the rock-salt ScP (110) surface (film 5.6 angstroms in thickness) was studied in DFT-PBEsol, where its work function equals 4.27 eV. the Al (110) surface [Fm$\bar{3}$m] (film 5.7 angstroms in thickness) was studied in DFT-r2SCAN, where its work function equals 4.15 eV. As measured, the (110) surface of Al (Fm-3m) has a work function of 4.28 eV (fcc, (110) face). the AuNi$_{2}$Ir (110) surface [Pmmm] (film 4.3 angstroms in thickness) was studied in DFT-PBE, where its work function equals 5.20 eV. Sb substituting for Te in a sheet of MoTe2 (7.14% Sb) was studied in DFT-PBEsol (remark: doubtful), where its work function equals 4.95 eV. The (001) surface of MnP-type NiSi [Pnma] (8.3 Å film) was studied in optB88-vdW, where its work function equals 4.64 eV. When NiSi (Pnma) is measured, the work function is 4.82 eV. Within DFT-PBEsol, the (110) surface of FeCoNi2 [Pmmm] (4.0 Å film) is found to have a work function of 5.11 eV. The (001) surface of rock-salt CdS [Fm-3m] (13.6 Å film) was studied in DFT-PBEsol (remark: doubtful), where its work function equals 5.12 eV. As measured, CdS (wurtzite, P63mc) has a work function of 4.4 eV (n-type). the MoHfN$_{2}$ (11$\bar{2}$0) surface [P$\bar{6}$m2] (film 3.6 angstroms in thickness) was studied in DFT-PBEsol, where its work function equals 3.26 eV. the Ni$_{2}$MnGe$_{2}$ (001) surface [Cmcm] (film 4.8 angstroms in thickness) was studied in DFT (LDA) (remark: doubtful), where its work function equals 5.21 eV. A film, in (11$\bar{2}$0) orientation, of AgCo (thickness t ≈ 8 Å) was studied in RPBE, where its work function equals 4.00 eV. the CoMnHf$_{2}$ (110) surface [P4/mmm] (film 6.6 angstroms in thickness) was studied in DFT-PBEsol (remark: doubtful), where its work function equals 4.34 eV. the Al$_{2}$NiPt (110) surface [Pmmm] (film 4.2 angstroms in thickness) was studied in DFT-PBEsol, where its work function equals 4.85 eV.